Formula & Symmetry & System & Functional & Remark & Calculated energy band gap [eV] & experiment \\
\hline
AsP3 & P-3m1 & - & HSE06+D3(BJ) & doubtful: it relaxed to a cell whose proportions differ from the given one's by over 8% & 0.00 & - \\
ordered Cs$_{0.5}$Rb$_{0.5}$Cl & P4/mmm & - & DFT (r2SCAN) & - & 5.89 & - \\
Hf$_{2}$TiTe$_{6}$ & P$\bar{3}$m1 & +2% biaxial strain in the (0001) plane & vdW-DF2 & - & 0.00 & - \\
rhombohedral BaTiO3 & R3m & -2.4% uniaxial strain along [1-100], other dimensions held & hybrid DFT (HSE06) & - & 3.61 & BaTiO3 (perovskite): band gap 3.2 eV (approximate, undoped) \\
Sn$_{4}$CdPbS$_{2}$Te$_{4}$ & Cm & - & r2SCAN0 & - & 1.00 & - \\
Ga$_{3}$N$_{2}$As & P3m1 & +2% biaxial strain in the (10-10) plane, other dimensions held & HSEsol & - & 0.00 & - \\
Ag$_{5}$InGe & P4/mmm & - & mBEEF & - & 0.00 & - \\
SrAgBi & P6$_{3}$mc & on the lattice of CaAgBi & mBJ & - & 0.27 & - \\
ZnTiGa$_{2}$ & P4/mmm & - & HSE03 & - & 0.00 & - \\
MgCd2HgTe4 & P-42m & - & WC & - & 0.53 & - \\
CaZn3O4 & Pm-3m & - & PBE0@PBE & - & 3.11 & - \\
Ag$_{2}$ZnSiSTe$_{3}$ & Cm & - & hybrid DFT (HSE06) & - & 0.97 & - \\
Au$_{3}$CuCl$_{4}$ & I$\bar{4}$2m & on the lattice of Ag3CuCl4 & DFT-PBEsol & - & 0.00 & - \\
SiC (silicon carbide) & I2$_{1}$2$_{1}$2$_{1}$ & -1% biaxial strain in the (001) plane & DFT (r2SCAN) & - & 0.00 & unstrained SiC (phase not stated): band gap 3.26 eV \\
SnGe$_{3}$Se$_{2}$Te$_{2}$ & R3m & - & N12 & - & 0.43 & - \\
1T-palladium disulfide & P$\bar{3}$m1 & on the lattice of PdSe2 & r2SCAN+D3(BJ) & - & 0.00 & unstrained PdS2 (Pbca): band gap 0.8 eV (powder, upper end of quoted experimental range 0.7-0.8 eV) \\
Mo$_{3}$S$_{2}$SeTe$_{3}$ & Cm & at 6 GPa & r2SCAN+D3(BJ) & - & 0.49 & - \\
RhPdZnAl & P4mm & - & hybrid DFT (HSE06) & - & 0.00 & - \\
Sr$_{2}$ZnNAs & P2$_{1}$/m & on the lattice of Ba2ZnNAs & hybrid DFT (HSE06) & - & 1.02 & - \\
ZnGaAlS$_{3}$O & P1 & - & HISS & - & 3.98 & - \\
HfTiIr$_{4}$Zn$_{2}$ & P4/mmm & - & hybrid DFT (HSE06) & - & 0.00 & - \\
Ag2InGa & P4/mmm & - & hybrid DFT (HSE06) & - & 0.00 & - \\
BaAgAl$_{2}$Si & Imm2 & on the lattice of BaMgAl2Si & hybrid DFT (HSE06) & - & 0.00 & - \\
Ta$_{3}$W & Fm$\bar{3}$m & on the lattice of V3W & DFT (r2SCAN) & - & 0.00 & - \\